Crystal, Space group, System, Functional, Result, measured
WZ gallium monoarsenide, -, +3.6% [0001] uniaxial strain, MACE-MPA-0 (machine-learned potential), volume 24.2 Å³ per atom, unstrained GaAs (F-43m): volume 22.59 Å³/atom (diffraction)
diamond cubic elemental silicon, -, -, GGA-PBEsol, shear modulus (Hill average) 61.63 GPa; Young's modulus (Hill average) 151.6 GPa; elastic constant C11 156.4 GPa; elastic constant C12 62.39 GPa; elastic constant C44 73.86 GPa, "shear modulus 68.9 GPa, Young's modulus 170 GPa (single crystal, LSI chip), C11 165.7 GPa (diamond cubic, single crystal, 300 K, picosecond acoustics phonon imaging), C12 64 GPa (cubic, single crystal, 298 K, adiabatic), C44 79.6 GPa (single crystal, 298 K, adiabatic)"
ZnHgSe2, "P3m1, #156", -, PET-OMAD-S (machine-learned potential), volume 25.4 Å³ per atom, -
RuCo, "P3m1, #156", -, GGA-PBE, net moment 0.69 μB per atom, -
NiCoSi4, "R-3m, #166", -, GGA-PBEsol, energy of formation -0.55 eV per atom, -
MoWSSe3, "P3m1, #156", -, PBE0@PBE, calculated smallest direct gap 2.779 eV, -
rock-salt zirconium(IV) carbide, -, -, GGA-PBEsol, bulk modulus 237 GPa, bulk modulus 206 GPa (298 K)
Ge2Sb2Se5, "Cm, #8", +1.6% equibiaxial strain in (010), HSEsol, calculated band gap 0.28 eV, -